Crystal, Symmetry, System, Theory, Remark, Result, lab value
Ca2Pd2Ge, "Fdd2, No. 43", -, DFT (PBEsol), -, electronic density of states near the Fermi level (within about 0.2 eV) 0.323 states/eV per atom, -
CuAuO2, "R-3m, No. 166", under 4 GPa pressure, r2SCAN meta-GGA, -, electronic density of states near the Fermi level (within about 0.2 eV) 0.294 states/eV per atom; mean Fermi velocity ⟨vF⟩ 3.896 10⁵ m/s; electron spin polarization in an energy window around EF -4.07 %; maximum atom-resolved spin moment 0.841 Bohr magnetons, -
W4FeNiB4, "C2/m, No. 12", -, WC, -, electronic density of states near the Fermi level (within about 0.2 eV) 0.385 states/eV per atom, -
ordered W0.5Mo0.5Pt, "Pm, No. 6", -, DFT (PBEsol), -, electronic density of states near the Fermi level (within about 0.2 eV) 0.742 states/eV per atom, -
AgTe, P63mc, -, SCAN, -, electronic density of states near the Fermi level (within about 0.2 eV) 0.744 states/eV per atom; mean Fermi velocity ⟨vF⟩ 4.999 10⁵ m/s, -
Mo, -, -, rev-vdW-DF2, -, electronic density of states near the Fermi level (within about 0.2 eV) 0.628 states/eV per atom; mean Fermi velocity ⟨vF⟩ 7.945 10⁵ m/s; direction-averaged ωp 8.750 eV; ρ × λ (directional average) 5.897 10⁻¹⁶ Ω m², "plasma energy = 5.78 eV (from infrared Drude fit, optical); Mo (Im-3m): product of resistivity and mean free path = 7.7 10⁻¹⁶ Ω m² (film, 295 K, by Fuchs' model, Fuchs-Sondheimer fit of resistivity against thickness)"
PdPt3SiGe3, "Pm, No. 6", "-1.5% (001) biaxial strain, out-of-plane dimension fixed", DFT (PBE), -, electronic density of states near the Fermi level (within about 0.2 eV) 0.281 states/eV per atom, -
ordered InP0.5Sb0.5, "P3m1, No. 156", fixed In2AsSb cell, r2SCAN meta-GGA, doubtful, electronic density of states near the Fermi level (within about 0.2 eV) 0.033 states/eV per atom, -
L12 TaCo3, Pm-3m, -, DFT (PBEsol), -, electronic density of states near the Fermi level (within about 0.2 eV) 0.990 states/eV per atom; mean Fermi velocity ⟨vF⟩ 2.520 10⁵ m/s, -
CoPd, "P-6m2, No. 187", -, LAK, -, electronic density of states near the Fermi level (within about 0.2 eV) 0.857 states/eV per atom; mean Fermi velocity ⟨vF⟩ 3.637 10⁵ m/s; electron spin polarization in an energy window around EF -74.67 %; maximum atom-resolved spin moment 2.122 Bohr magnetons, "CoPd (phase not stated): ordered moment = 1.97 μB (for Co, neutron diffraction)"
SbNbSe4, Cmmm, -, r2SCAN meta-GGA, -, electronic density of states near the Fermi level (within about 0.2 eV) 0.295 states/eV per atom, -
Si5C4Ge, Imm2, -, DFT-LDA, -, electronic density of states near the Fermi level (within about 0.2 eV) 0.081 states/eV per atom, -
PbZnTiS4, "R3m, No. 160", -, DFT-LDA, -, electronic density of states near the Fermi level (within about 0.2 eV) 0.430 states/eV per atom; maximum atom-resolved spin moment 0.000 Bohr magnetons, -
Hf2GaAl, Cmmm, +2% biaxial strain in the (010) plane, DFT-LDA, -, electronic density of states near the Fermi level (within about 0.2 eV) 0.717 states/eV per atom; energy relative to the unstrained structure 7.371 meV per atom; ⟨σ∥⟩ (tension positive) 3.507 GPa, -
rock-salt GeC, "Fm-3m, No. 225", -1.5% (001) biaxial strain, LAK, -, electronic density of states near the Fermi level (within about 0.2 eV) 0.365 states/eV per atom; mean Fermi velocity ⟨vF⟩ 6.728 10⁵ m/s; energy relative to the unstrained structure 5.129 meV per atom; ⟨σ∥⟩ (tension positive) -5.654 GPa, -
Pd2Ni2GeSi3, "Pm, No. 6", -, AM05, -, electronic density of states near the Fermi level (within about 0.2 eV) 0.287 states/eV per atom, -
TaSiC2, P3m1, on the lattice of TiSiC2, DFT (PBEsol), -, electronic density of states near the Fermi level (within about 0.2 eV) 0.452 states/eV per atom; mean Fermi velocity ⟨vF⟩ 3.798 10⁵ m/s, -
TaWMo2, "P2/m, No. 10", "+2% (001) biaxial strain, out-of-plane dimension fixed", PBEsol+SOC, -, electronic density of states near the Fermi level (within about 0.2 eV) 0.427 states/eV per atom; mean Fermi velocity ⟨vF⟩ 6.778 10⁵ m/s, -
Zr2Ag, "I4/mmm, No. 139", +2% uniaxial deformation along [100], DFT (PBE), -, "electronic density of states near the Fermi level (within about 0.2 eV) 0.597 states/eV per atom; mean Fermi velocity ⟨vF⟩ 4.029 10⁵ m/s; energy relative to the unstrained structure 2.033 meV per atom; σ (uniaxial, tension positive) 1.714 GPa", -
Ti3Hf2C2N3, "I4/mmm, No. 139", -, DFT-LDA, -, electronic density of states near the Fermi level (within about 0.2 eV) 0.349 states/eV per atom, -
Mg6As3Bi, "R-3m, No. 166", -0.75% (0001) biaxial strain, rSCAN, -, electronic density of states near the Fermi level (within about 0.2 eV) 0.045 states/eV per atom, -
WMo3N4, P-6m2, +1% uniaxial strain along [1-100], DFT-LDA, -, "electronic density of states near the Fermi level (within about 0.2 eV) 0.356 states/eV per atom; energy relative to the unstrained structure 1.658 meV per atom; σ (uniaxial, tension positive) 5.609 GPa", -
W6Mo, Fmmm, -, DFT (PBE), -, electronic density of states near the Fermi level (within about 0.2 eV) 0.489 states/eV per atom, -
RhSi, "P2_1/c, No. 14", -1% (100) biaxial strain, DFT (PBE), doubtful, electronic density of states near the Fermi level (within about 0.2 eV) 0.083 states/eV per atom, -
TiPtNi2Si4, Pm, at 15 GPa, r2SCAN meta-GGA, "doubtful: the average over energy may be far from the value at the Fermi level itself, and can even change the other way", electronic density of states near the Fermi level (within about 0.2 eV) 0.474 states/eV per atom, -
ilmenite TiFeO3, R-3, +2.25% shear strain between [1-100] and [0001], DFT (PBEsol), -, electronic density of states near the Fermi level (within about 0.2 eV) 0.397 states/eV per atom; electron spin polarization in an energy window around EF -100 %; maximum atom-resolved spin moment 3.540 Bohr magnetons; energy relative to the unstrained structure 0.824 meV per atom; shear stress 1.158 GPa, "unstrained TiFeO3 (R-3): ordered moment = 4 μB (for Fe, approximate, neutron diffraction)"
MoRu, P4/mmm, -, revPBE+SOC, -, electronic density of states near the Fermi level (within about 0.2 eV) 1.091 states/eV per atom; mean Fermi velocity ⟨vF⟩ 5.838 10⁵ m/s, -
ordered CuS0.5Se0.5, "P-6m2, No. 187", under 4 GPa pressure, r2SCAN meta-GGA, -, electronic density of states near the Fermi level (within about 0.2 eV) 0.681 states/eV per atom; mean Fermi velocity ⟨vF⟩ 4.443 10⁵ m/s, -
BiAlSb2Te6, R3m, -, r2SCAN+rVV10, -, electronic density of states near the Fermi level (within about 0.2 eV) 0.029 states/eV per atom, -
MnCo3, "R-3m, No. 166", -0.5% (0001) biaxial strain, DFT (PBEsol), -, electronic density of states near the Fermi level (within about 0.2 eV) 1.277 states/eV per atom; mean Fermi velocity ⟨vF⟩ 2.629 10⁵ m/s; electron spin polarization in an energy window around EF -38.59 %; maximum atom-resolved spin moment 2.599 Bohr magnetons; energy relative to the unstrained structure 0.958 meV per atom; ⟨σ∥⟩ (tension positive) -2.340 GPa, "unstrained Co0.75Mn0.25 (alloy, Fm-3m): ordered moment = 0.6 μB (for Co, average moment)"
PtNiGeSi, "Pmn2_1, No. 31", "+2.4% (100) biaxial strain, out-of-plane dimension fixed", PW91, "doubtful: the k-mesh, or the interpolation on it, may be too coarse", electronic density of states near the Fermi level (within about 0.2 eV) 0.337 states/eV per atom, -
Li2Ga, "Cmcm, No. 63", +1.5% (010) biaxial strain, DFT (PBEsol), -, electronic density of states near the Fermi level (within about 0.2 eV) 0.245 states/eV per atom; energy relative to the unstrained structure 1.220 meV per atom; ⟨σ∥⟩ (tension positive) 0.888 GPa, -